Q: What does SevenNet-0 (machine-learned potential) give for ScCu2InO4 (P2/m) (-0.5% biaxial strain in the (001) plane)?
A: The atomic volume is 13.6 Å3/atom.

Q: What does DFT-PBE give for HoFe4Bi12 (Immm, orthorhombic)?
A: The formation enthalpy is 0.11 eV per atom.

Q: What does MACE-MPA-0 (machine-learned potential) give for PbCl2 (Fm-3m) (+3% uniaxial strain along [110])?
A: The atomic volume is 29.5 Å3/atom.
Experiment gives unstrained PbCl2 (Pnma) a volume of 25.91 Å³/atom (diffraction).

Q: What does DFT-PBEsol give for InGaAlSb3 (P3m1) (+3.6% uniaxial strain along [11-20], other dimensions held) (remark: without LO-TO splitting)?
A: The maximum zone-center phonon frequency (no LO-TO splitting) is 302 cm⁻¹.

Task: estimate the PET-MAD-S 1.6 (machine-learned potential) result for orthorhombic tridymite (silica) (C2221, orthorhombic) (+1.2% biaxial strain parallel to (001)).
Answer: strain energy per atom 0.718 meV atom⁻¹ and half-trace of the in-plane stress tensor (compression negative) 0.706 GPa

Q: What does rev-vdW-DF2 give for Sn7ZnO8 (Cm, monoclinic) ([100] axis strained uniaxially by -1%)?
A: The harmonic mean of the directional hole effective masses is 2.453 mₑ, the strain energy per atom is 0.241 meV atom⁻¹ and the axial stress under uniaxial loading (tensile positive) is -0.196 GPa.

Q: What does DFT-PBE give for Re3O4 (R-3m, rhombohedral) (at a pressure of 6 GPa)?
A: The density of states within about 0.4 eV of the Fermi energy is 0.435 states/eV per atom.

Task: estimate the DFT (LDA) result for yttrium tantalate (YTaO4) (P-4m2, tetragonal) (remark: without LO-TO splitting).
Answer: maximum zone-center phonon frequency (no LO-TO splitting) 682 cm⁻¹
Experiment gives YTaO4 (M fergusonite (monoclinic)) a highest zone-centre phonon of 825 cm⁻¹ (Raman-active modes only, Raman spectroscopy).

Task: estimate the DFT (LDA) result for AsTaBr8 (P2/m, monoclinic) (remark: doubtful: it includes the strain energy of another functional's geometry).
Answer: formation enthalpy -0.95 eV per atom

Task: estimate the DFT-PBE result for MnFe4Pt2Ni3 (Pm, monoclinic) ([010] axis strained uniaxially by +0.5%).
Answer: magnetic moment 1.71 μ_B/atom

Q: What does DFT-PBEsol give for rhombohedral GeSe (R3m)?
A: The calculated direct gap E_g,dir is 0.291 eV.
Experimentally, GeSe (Pnma) has a smallest direct gap of 1.15 eV (single crystal, room-temperature absorption).

Task: estimate the MACE-MPA-0 (machine-learned potential) result for CdMnSe2 (R-3m, rhombohedral).
Answer: Hill-averaged shear modulus G_H 25.67 GPa, E_Hill 67.96 GPa, second-order elastic constant C11 100.1 GPa, second-order elastic constant C12 44.63 GPa, second-order elastic constant C13 47.85 GPa and second-order elastic constant C33 96.99 GPa

Task: estimate the PBE+D3 result for Ga5AlN5P (P3m1, trigonal) (+1.5% biaxial strain parallel to (0001)).
Answer: atomic volume 13.1 Å3/atom

Q: What does DFT-PBE give for RuSi2 (Fm-3m, cubic)?
A: The atomic volume is 15.4 Å3/atom.

Q: What does Stillinger-Weber (force field) give for Zn8S7Te (P3m1, trigonal) ([11-20] axis strained uniaxially by -1.2%)?
A: The strain energy per atom is 1.001 meV atom⁻¹ and the axial stress under uniaxial loading (tensile positive) is -1.208 GPa.

Q: What does SCAN give for TeO2 (P42/mnm) (remark: doubtful: it includes the strain energy of another functional's geometry)?
A: The formation enthalpy is -0.87 eV per atom.
In experiments on TeO2 (P41212), the formation enthalpy is -323.42 kJ/mol (298 K).